Simulation summary

| Formula | Symmetry | Method | Result | experimental value |
|---|---|---|---|---|
| CdSb (cadmium antimonide) | No. 61 | HSEsol | volume 28.2 Å³/atom | volume = 28.46 Å³/atom (diffraction) |
| Li2SO4·H2O | No. 4 | rev-vdW-DF2 | theoretical least direct gap 5.68 eV | - |